Task: estimate the DFT (PBE) result for ordered Sn₀.₁Si₀.₉ (space group I4̄m2) (-1% uniaxial strain along [001]).
Answer: computed minimum direct band gap 0.211 eV

Task: estimate the HSE06+D3(BJ) result for ordered Ge₂Sn₀.₅Si₀.₅N₄ (space group R3m) (+1% biaxial strain in the (0001) plane, other dimensions held).
Answer: computed minimum direct band gap 2.742 eV

Q: What does HSE06@PBE give for ordered Al₀.₇₅In₀.₂₅P₀.₅As₀.₅ (space group Fmm2)?
A: The computed minimum direct band gap is 2.134 eV.

Q: What does LAK give for an isolated sheet of S₂Se₂SnZr (+2% uniaxial strain along a shortest lattice vector)?
A: The computed minimum direct band gap is 0.998 eV.

Task: estimate the HSE06@PBE result for m-HfO₂.
Answer: computed minimum direct band gap 5.950 eV
When HfO2 (P21/c) is measured, the smallest direct gap is 5.61 eV (monoclinic, powder, 300 K, diffuse reflectance).

Task: estimate the GW (G₀W₀@PBE) result for BiCoZr (space group F4̄3m).
Answer: computed minimum direct band gap 1.718 eV

Q: What does GW (G₀W₀@PBE) give for wurtzite AlN (space group P63mc) (-1% biaxial strain in the (0001) plane)?
A: The computed minimum direct band gap is 5.725 eV.
As measured, unstrained AlN (wurtzite, P63mc) has a band gap of 6.2 eV (300 K, direct).

Task: estimate the r2SCAN+rVV10 result for Ge₂SbScTe₅ (space group P3m1) (-0.5% uniaxial strain along [11-20]).
Answer: computed minimum direct band gap 0.339 eV

Q: What does HSE03 give for AgLaO₂ (space group I4₁/amd) (on the lattice of AgNdO2)?
A: The computed minimum direct band gap is 2.606 eV.

Q: What does PBE0 give for AuCl (space group P4₂/ncm)?
A: The computed minimum direct band gap is 3.504 eV.

Task: estimate the DFT (LDA) result for Ba2HfZrO6 (space group P4/mmm) (-1.6% biaxial strain in the (110) plane).
Answer: computed minimum direct band gap 3.284 eV

Q: What does PBE0@PBE give for Br₆CdHf (space group R3)?
A: The computed minimum direct band gap is 4.931 eV.

Q: What does MS2 give for ordered In₀.₅Al₀.₅P (space group P4̄m2) (+1% uniaxial strain along [110])?
A: The computed minimum direct band gap is 2.148 eV.
Experimentally, In0.5Al0.5P (zincblende random alloy, F-43m) has a smallest direct gap of 2.6 eV (film, low-temperature optical absorption).

Q: What does DFT (PBE) give for β-Y2Si2O7 (space group C2/m) (+1.5% uniaxial strain along [010])?
A: The computed minimum direct band gap is 4.803 eV.

Task: estimate the TPSS result for LuMg₈Rb₂Sb₈Y (space group C2/m) (+2% biaxial strain in the (001) plane).
Answer: computed minimum direct band gap 0.462 eV

Task: estimate the DFT (PBE) result for SrPbGeO4 (space group P212121) (+0.75% biaxial strain in the (010) plane).
Answer: computed minimum direct band gap 3.546 eV

Task: estimate the DFT (LDA) result for ordered PbS₀.₅Se₀.₅ (space group Amm2).
Answer: computed minimum direct band gap 0.762 eV
In experiments on PbS0.5Se0.5 (alloy, Fm-3m), the band gap is 0.33 eV (300 K).

Task: estimate the PBE0 result for Li₂O₆TeZr (space group R3) (-1.6% biaxial strain in the (0001) plane).
Answer: computed minimum direct band gap 5.753 eV

Task: estimate the PBE0 result for ordered Mg₀.₇₅Zn₀.₂₅O (space group Cmmm).
Answer: computed minimum direct band gap 5.757 eV

Task: estimate the rev-vdW-DF2 result for SrPbCl4 (space group P4/nmm).
Answer: computed minimum direct band gap 3.393 eV

Task: estimate the HSE03 result for ordered Sr₀.₅Ca₀.₅MgH₄ (space group P3̄m1) (on the lattice of SrMg2FeH8).
Answer: computed minimum direct band gap 1.630 eV

Task: estimate the DFT (LDA) result for ordered In₀.₅Al₀.₅Sb (space group P4̄m2).
Answer: computed minimum direct band gap 0.637 eV

Q: What does DFT (PBEsol) give for ordered Sn₀.₄Ge₀.₆S₀.₄Te₀.₆ (space group Cm) (-2.4% uniaxial strain along [010]) (remark: doubtful: the gap is so narrow that the bands may be crossed or inverted)?
A: The computed minimum direct band gap is 0.117 eV.

Task: estimate the PBE+D3 result for B₃N₂P (space group Imm2) (+1.5% shear strain between [001] and [100]).
Answer: computed minimum direct band gap 0.825 eV